Simulation summary

orthorhombic Hf$_2$TiCN$_2$ (Imm2, orthorhombic) was studied in PET-OMat-S (machine-learned potential), where its Hill shear modulus equals 157.0 GPa, its Hill-averaged Young's modulus equals 388.2 GPa, its ν (Hill average) equals 0.236, its longitudinal sound speed in the polycrystalline material equals 6.469 km/s, its speed of sound (shear waves, polycrystal) equals 3.802 km/s and its Debye temperature (elastic) equals 558.5 K. Within SevenNet-0 (machine-learned potential), hexagonal Hf$_3$Fe$_3$PbGe$_2$ (P$\bar{6}$2m, hexagonal) is found to have a Hill shear modulus of 39.00 GPa, a Hill-averaged Young's modulus of 103.9 GPa, a C11 of 152.7 GPa, a C12 of 74.19 GPa, a C13 of 85.64 GPa and a C33 of 129.6 GPa. Within GFN1-xTB (tight binding), monoclinic Ti$_7$CrCN$_3$ (C2, monoclinic) is found to have a Hill shear modulus of 83.53 GPa, a Hill-averaged Young's modulus of 221.2 GPa, a maximum phonon frequency at Γ (simulation cell) of 561.0 1/cm, a ν (Hill average) of 0.324, a longitudinal sound speed in the polycrystalline material of 7.686 km/s and a speed of sound (shear waves, polycrystal) of 3.922 km/s. monoclinic HfZr$_2$S$_6$ (C2/m, monoclinic) was studied in PET-OMat-S+D3(BJ) (machine-learned potential), where its Hill shear modulus equals 28.12 GPa and its Hill-averaged Young's modulus equals 68.92 GPa. Within PET-OMat-S (machine-learned potential), tetragonal MnCo (P4/mmm, tetragonal) is found to have a Hill shear modulus of 121.7 GPa, a Hill-averaged Young's modulus of 290.0 GPa, a ν (Hill average) of 0.191, a longitudinal sound speed in the polycrystalline material of 5.998 km/s, a speed of sound (shear waves, polycrystal) of 3.706 km/s and a Debye temperature (elastic) of 552.8 K. orthorhombic MgHf$_2$O$_5$ (Cmcm, orthorhombic) was studied in PBEsol, where its Hill shear modulus equals 66.55 GPa, its Hill-averaged Young's modulus equals 175.4 GPa, its ν (Hill average) equals 0.318, its longitudinal sound speed in the polycrystalline material equals 5.835 km/s and its speed of sound (shear waves, polycrystal) equals 3.013 km/s. InSb was studied in PBE (remark: doubtful), where its Hill shear modulus equals 13.94 GPa, its Hill-averaged Young's modulus equals 37.17 GPa, its C11 equals 50.84 GPa, its C12 equals 30.19 GPa, its C44 equals 17.05 GPa and its ν (Hill average) equals 0.333. Measurements on it find a shear modulus of 24.2 GPa (zincblende, isotropic polycrystal average), a Young's modulus of 61.9 GPa (zincblende, isotropic polycrystal average), a C11 of 66.7 GPa (300 K), a C12 of 36.7 GPa (single crystal, 298 K, adiabatic), a C44 of 30.2 GPa (single crystal, 300 K) and a Poisson's ratio of 0.27 (sphalerite). Within PBE+D3(BJ), MgO is found to have a Hill shear modulus of 135.5 GPa, a Hill-averaged Young's modulus of 314.9 GPa, a C11 of 319.4 GPa, a C12 of 73.22 GPa, a C44 of 144.4 GPa and a ν (Hill average) of 0.162. When MgO (Fm-3m) is measured, the shear modulus is 129 GPa (isotropic-solid value), the Young's modulus is 310 GPa (at room temperature, on a single crystal), the C11 is 289.2 GPa (rock-salt, single crystal, 293 K), the C12 is 95.1 GPa (293 K), the C44 is 154.6 GPa (rock-salt, single crystal, 293 K) and the Poisson's ratio is 0.175 (cubic, polycrystal, 293 K). Within PET-MAD-S 1.6 (machine-learned potential), rhombohedral Pt$_2$Bi$_3$Sb (R$\bar{3}$, rhombohedral) is found to have a Hill shear modulus of 38.27 GPa, a Hill-averaged Young's modulus of 101.1 GPa, a C11 of 141.8 GPa, a C12 of 68.84 GPa, a C13 of 69.85 GPa and a C33 of 145.4 GPa. tetragonal V$_2$MnFe (P4/mmm, tetragonal) was studied in MACE-MPA-0 (machine-learned potential), where its Hill shear modulus equals 95.23 GPa, its Hill-averaged Young's modulus equals 248.3 GPa, its C11 equals 345.6 GPa, its C12 equals 139.0 GPa, its C13 equals 143.2 GPa and its C33 equals 354.5 GPa. orthorhombic Sc$_2$NbVAl$_4$Sb$_4$ (C222, orthorhombic) was studied in PET-OMat-S (machine-learned potential), where its Hill shear modulus equals 47.23 GPa, its Hill-averaged Young's modulus equals 119.1 GPa, its maximum phonon frequency at Γ (simulation cell) equals 337.5 1/cm and its formation energy referenced to the F222 phases of ScVAl$_2$Sb$_2$ and ScNbAl$_2$Sb$_2$ equals -1.038 meV per atom. MgGe2O5 (Cmcm) was studied in SevenNet-l3i5 (machine-learned potential), where its Hill shear modulus equals 72.94 GPa, its Hill-averaged Young's modulus equals 189.8 GPa, its ν (Hill average) equals 0.301, its longitudinal sound speed in the polycrystalline material equals 7.395 km/s, its speed of sound (shear waves, polycrystal) equals 3.947 km/s and its Debye temperature (elastic) equals 589.1 K. Ti2Ni2PtSi (P21/m) was studied in PET-OMat-S (machine-learned potential), where its Hill shear modulus equals 46.97 GPa, its Hill-averaged Young's modulus equals 129.0 GPa, its maximum phonon frequency at Γ (simulation cell) equals 408.4 1/cm, its ν (Hill average) equals 0.374, its longitudinal sound speed in the polycrystalline material equals 5.201 km/s and its speed of sound (shear waves, polycrystal) equals 2.336 km/s. Within MACE-MPA-0 (machine-learned potential), trigonal Ti$_3$Mo$_3$Al$_2$C$_4$ (P3m1, trigonal) is found to have a Hill shear modulus of 103.0 GPa, a Hill-averaged Young's modulus of 257.3 GPa, a C11 of 335.9 GPa, a C12 of 133.9 GPa, a C13 of 88.82 GPa and a C33 of 262.9 GPa. rock-salt SnSe (Fm$\bar{3}$m, cubic) was studied in PBE (remark: doubtful), where its Hill shear modulus equals 28.38 GPa, its Hill-averaged Young's modulus equals 71.64 GPa, its C11 equals 122.8 GPa, its C12 equals 13.90 GPa, its C44 equals 17.77 GPa and its ν (Hill average) equals 0.262. Experiment gives SnSe (Pnma) a shear modulus of 9.7 GPa (ultrasonic pulse echo) and a Young's modulus of 26.4 GPa (ultrasonic pulse echo). Experiment gives SnSe (α, Pnma) a Poisson's ratio of 0.22. Within rVV10, trigonal Sb$_2$Ge$_2$Se$_5$ (P$\bar{3}$m1, trigonal) is found to have a Hill shear modulus of 27.22 GPa, a Hill-averaged Young's modulus of 67.36 GPa, a C11 of 93.04 GPa, a C12 of 24.34 GPa, a C13 of 26.32 GPa and a C33 of 55.19 GPa. Within Stillinger-Weber (force field), tetragonal ordered ZnSe$_{0.125}$S$_{0.375}$Te$_{0.5}$ (I$\bar{4}$m2, tetragonal) is found to have a Hill shear modulus of 33.41 GPa, a Hill-averaged Young's modulus of 88.71 GPa, a maximum phonon frequency at Γ (simulation cell) of 419.2 1/cm, a formation energy referenced to the P$\bar{4}$m2 phases of Zn$_2$SeTe and Zn$_2$STe of 1.546 meV per atom, a ν (Hill average) of 0.328 and a longitudinal sound speed in the polycrystalline material of 5.051 km/s. Within MACE-MPA-0 (machine-learned potential), monoclinic Sc$_3$Al$_2$InN$_6$ (C2/m, monoclinic) is found to have a Hill shear modulus of 127.2 GPa, a Hill-averaged Young's modulus of 317.4 GPa, a maximum phonon frequency at Γ (simulation cell) of 632.8 1/cm, a formation energy referenced to the C2/m phases of ScInN$_2$ and ScAlN$_2$ of 26.62 meV per atom, a ν (Hill average) of 0.248 and a longitudinal sound speed in the polycrystalline material of 8.712 km/s. Within PBEsol, monoclinic SnGe$_2$N$_4$ (Pm, monoclinic) is found to have a Hill shear modulus of 56.20 GPa, a Hill-averaged Young's modulus of 145.6 GPa, a ν (Hill average) of 0.296, a H$_V$ (empirical estimate) of 8.486 GPa, a longitudinal sound speed in the polycrystalline material of 5.879 km/s and a speed of sound (shear waves, polycrystal) of 3.166 km/s. Within PBEsol, cubic ordered CdSe$_{0.75}$S$_{0.25}$ (P$\bar{4}$3m, cubic) is found to have a Hill shear modulus of 15.63 GPa, a Hill-averaged Young's modulus of 42.80 GPa, a formation energy referenced to the F$\bar{4}$3m phases of CdSe and CdS of 4.231 meV per atom, a ν (Hill average) of 0.369, a longitudinal sound speed in the polycrystalline material of 3.716 km/s and a speed of sound (shear waves, polycrystal) of 1.693 km/s. HfZrTi2S8 (P2/m) was studied in SevenNet-0+D3(BJ) (machine-learned potential), where its Hill shear modulus equals 25.93 GPa, its Hill-averaged Young's modulus equals 65.98 GPa and its ν (Hill average) equals 0.272. Within PET-OMAD-S (machine-learned potential), In2CS (R3m) is found to have a Hill shear modulus of 31.08 GPa, a Hill-averaged Young's modulus of 81.30 GPa, a C11 of 133.9 GPa, a C12 of 53.38 GPa, a C13 of 33.95 GPa and a C33 of 126.6 GPa. Within SevenNet-0 (machine-learned potential), zinc-blende GeC (F$\bar{4}$3m, cubic) is found to have a Hill shear modulus of 96.25 GPa, a Hill-averaged Young's modulus of 242.1 GPa, an enthalpy of mixing ΔH$_{mix}$ with respect to pure Fd$\bar{3}$m germanium and Fd$\bar{3}$m carbon of 402.7 meV per atom, a ν (Hill average) of 0.257, a longitudinal sound speed in the polycrystalline material of 7.144 km/s and a speed of sound (shear waves, polycrystal) of 4.084 km/s. Pt2Ni3Cu (P2/m) was studied in PET-OMat-S (machine-learned potential), where its Hill shear modulus equals 83.80 GPa and its Hill-averaged Young's modulus equals 220.5 GPa. ilmenite-type LiNbO3 (R-3) was studied in PBEsol, where its Hill shear modulus equals 39.93 GPa, its Hill-averaged Young's modulus equals 104.2 GPa, its C11 equals 219.8 GPa, its C12 equals 108.1 GPa, its C13 equals 20.90 GPa and its C33 equals 125.4 GPa. Measurements on LiNbO3 (R3c) find a shear modulus of 68 GPa and a Young's modulus of 170 GPa. Within PET-OMat-S (machine-learned potential), trigonal VNbCN (P3m1, trigonal) is found to have a Hill shear modulus of 130.6 GPa, a Hill-averaged Young's modulus of 340.6 GPa, a C11 of 495.7 GPa, a C12 of 181.0 GPa, a C13 of 180.3 GPa and a C33 of 540.3 GPa. cooperite (PtS) was studied in r²SCAN, where its Hill shear modulus equals 35.59 GPa, its Hill-averaged Young's modulus equals 98.68 GPa, its C11 equals 214.9 GPa, its C12 equals 58.28 GPa, its C13 equals 128.1 GPa and its C33 equals 322.6 GPa. Within PBEsol, rhombohedral ordered In$_{0.75}$Ga$_{0.25}$Sb$_{0.25}$P$_{0.75}$ (R3m, rhombohedral) is found to have a Hill shear modulus of 30.21 GPa, a Hill-averaged Young's modulus of 77.83 GPa, a maximum phonon frequency at Γ (simulation cell) of 308.0 1/cm, a formation energy referenced to the P$\bar{4}$3m phases of In$_3$GaP$_4$ and In$_3$GaSb$_4$ of 44.58 meV per atom, a ν (Hill average) of 0.288 and a H$_V$ (empirical estimate) of 4.561 GPa. Within PET-OMat-S (machine-learned potential), monoclinic FeNiSi$_2$ (P2$_1$, monoclinic) is found to have a Hill shear modulus of 109.8 GPa, a Hill-averaged Young's modulus of 279.8 GPa, a ν (Hill average) of 0.274, a longitudinal sound speed in the polycrystalline material of 7.413 km/s, a speed of sound (shear waves, polycrystal) of 4.136 km/s and a Debye temperature (elastic) of 615.7 K. GaAs was studied in PBEsol, where its Hill shear modulus equals 43.02 GPa, its Hill-averaged Young's modulus equals 106.9 GPa, its C11 equals 108.9 GPa, its C12 equals 49.08 GPa and its C44 equals 54.90 GPa. Measurements on GaAs (F-43m) find a shear modulus of 46.6 GPa, a Young's modulus of 118 GPa, a C11 of 118.1 GPa (zincblende, single crystal, pure), a C12 of 53.2 GPa (zincblende, single crystal, pure) and a C44 of 59.4 GPa (zincblende, single crystal, pure). Within PET-OMat-S (machine-learned potential), zinc-blende ZnS (F$\bar{4}$3m, cubic) is found to have a Hill shear modulus of 33.58 GPa, a Hill-averaged Young's modulus of 86.75 GPa, a C11 of 97.08 GPa, a C12 of 55.68 GPa, a C44 of 46.43 GPa and a ν (Hill average) of 0.292. Experimentally, it has a shear modulus of 31.5 GPa (295 K, Voigt-Reuss-Hill average of measured elastic constants), a Young's modulus of 74 GPa (polycrystal, CVD, treated at high temperature and pressure), a C11 of 100 GPa (sphalerite, single crystal, 298 K), a C12 of 64.6 GPa (sphalerite, single crystal, 298 K), a C44 of 44.83 GPa (zinc blende) and a Poisson's ratio of 0.32 (β). MgCdCl4 (C2/m) was studied in PBE+D3(BJ), where its Hill shear modulus equals 10.87 GPa and its Hill-averaged Young's modulus equals 27.81 GPa.